Calculated properties

[DFT-r2SCAN] Co1 Fe2 Mn2 (R3m, rhombohedral): bulk modulus = 138 GPa
[DFT-r2SCAN] CdHf2O5 (Cc): bulk modulus = 170 GPa
[DFT-r2SCAN] Ti2FePd (Fm-3m): bulk modulus = 148 GPa
[r2SCAN+U] double perovskite Ca2NiWO6: bulk modulus = 160 GPa
[DFT-r2SCAN] Ba2 Cu1 Mn2 N3 Ni1 (Immm, orthorhombic): bulk modulus = 86 GPa
[DFT-r2SCAN] orthorhombic barium metasilicate: bulk modulus = 61 GPa
[DFT-r2SCAN] Ba4 Mn3 O10 (Cmce, orthorhombic): bulk modulus = 112 GPa
[r2SCAN+U] szomolnokite (FeSO4·H2O) (C2/c): bulk modulus = 52 GPa [experiment: bulk modulus 45 GPa (high-pressure diffraction)]